Simulation summary

Formula; Symmetry; System; Functional; Remark; Result; lab value
lead tin selenide (PbSnSe2); R3m, rhombohedral; atomically thin sheet, layer count 1; DFT (LDA); doubtful; CBM depth below vacuum 5.18 eV; -
titanium vanadium carbide (Ti2V3C4); C2/m, monoclinic; (001) surface, d_slab = 6.3 Å; DFT-HSE06; -; theoretical energy band gap 0.00 eV; -
Zr2V3Ir; P63/mmc; (10-10) surface, 8.9 Å film; DFT-r2SCAN; -; electronic density of states near the Fermi level (within about 0.2 eV) 1.178 states/eV per atom; -
Sb3Se4; -; neutral Sb vacancy (site 1 of 2) in a sheet, 28-atom cell; BEEF-vdW; -; electronic density of states near the Fermi level (within about 0.4 eV) 0.190 states/eV per atom; -
SrCo2Sb2; I4/mmm; (101) surface, 12.0 Å film; DFT-r2SCAN; -; work function 4.70 eV; -
PbC2N2S2; C2/c; neutral N interstitial, 28-atom cell; r2SCAN+rVV10; -; "net spin magnetization integrated over the cell 1 Bohr magnetons; maximum local spin moment 0.196 Bohr magnetons"; -
BeZn4S5; R3m; Ga substituting for Zn (site 1 of 4), 1 in 12; DFT-r2SCAN; -; "net spin magnetization integrated over the cell 1 Bohr magnetons; maximum local spin moment 0.261 Bohr magnetons"; -
MgMnIn4S8; R3m; -; PET-OMat-S (machine-learned potential); -; formation energy -0.69 eV per atom; -
intermetallic Mg2Y2Cu(110) surface; Ibam, orthorhombic; d_slab = 11.5 Å; DFT-r2SCAN; -; "average nearest-neighbor distance 2.809 Å; film thickness (nucleus to nucleus) 10.37 Å; minimum interatomic distance 2.672 Å"; -
zinc tin oxide (Zn3Sn2O7); Cmc21, orthorhombic; Cd substituting for Zn (site 2 of 2), sublattice concentration 1/12; PET-MAD-S 1.6+D3(BJ) (machine-learned potential); -; substitutional energy 0.77 eV; -
In5NAs3Sb; R3m, rhombohedral; -; SG4; doubtful: it includes the strain energy of another functional's geometry; formation energy 0.09 eV per atom; -
RbHSeO4 (rubidium hydrogen selenate); P1, triclinic; F substituting for O (site 5 of 12), F doping level: 8.33%; mTASK; -; "net spin magnetization integrated over the cell 1 Bohr magnetons; maximum local spin moment 0.235 Bohr magnetons"; -
Mg3Y3PdCuGa; P3, trigonal; neutral N interstitial defect, calculated in a cell of 27 atoms; HSE12s; -; electronic density of states near the Fermi level (within about 0.4 eV) 0.569 states/eV per atom; -
MgGaAlSe2STe; P1, triclinic; -; PBEsol+D3(BJ); -; V/N 24.9 Å^3/atom; -
chalcopyrite zinc silicon arsenide; -; -; DFT-r2SCAN; -; "theoretical maximum bandgap in the neighbourhood of the Fermi energy 1.412 eV; theoretical HOMO-LUMO energy gap ΔE_HL 1.412 eV"; band gap = 1.7 eV (chalcopyrite, 300 K, direct)
cesium calcium selenide (Cs2CaSe2); C2/c, monoclinic; neutral Cs vacancy defect, 30-atom supercell, referenced to the pure elements; DFT-PBEsol; -; ΔE_f 2.96 eV; -
MnC4N6 (manganese dicyanamide); P42/mnm, tetragonal; -; DFT-HSE06; not the ground state; "theoretical maximum bandgap in the neighbourhood of the Fermi energy 4.793 eV; theoretical HOMO-LUMO energy gap ΔE_HL 4.793 eV; maximum local spin moment 4.439 Bohr magnetons"; MnC4N6 (Pnnm): ordered moment = 4.61 μB (for Mn, neutron powder diffraction)
Pr2O2S (praseodymium oxysulfide); P-3m1, trigonal; -; MVS; -; total magnetic moment per atom 0.80 μB/atom; -
CdZn3Se2Te2(11-20) surface; P3m1, trigonal; d_slab = 6.3 Å; DFT-PBEsol; -; CBM depth below vacuum 3.64 eV; -
Sn2GeTe3Se; Cm, monoclinic; -; PET-OMAD-S (machine-learned potential); -; "polycrystalline transverse sound velocity 1.676 km s⁻¹; Debye temperature from elastic constants 181.4 K"; -
cobalt copper fluoride (CoCuF6); C2/m, monoclinic; Ag substituting for Cu, sublattice concentration 1/4; rVV10; doubtful: the cells may be in different spin or electronic states, so their differences needn't come from the stated change; net spin magnetization integrated over the cell 12 Bohr magnetons; -
fergusonite LaNbO4; C2/c; Lu substituting for Nb, 1 in 4; r2SCAN+rVV10; -; "net spin magnetization integrated over the cell 2 Bohr magnetons; maximum local spin moment 0.680 Bohr magnetons"; -
V2Ru2Ga; Cmcm; (010) surface, 10.6 Å film; MS-PBEl; -; work function 4.96 eV; -
Ta2W2S7Te; P3m1, trigonal; Al substituting for W (next to 3 S and 3 Te), sublattice concentration 1/8; HSE06+D3(BJ); doubtful: it includes the strain energy of another functional's geometry; substitutional energy 2.09 eV; -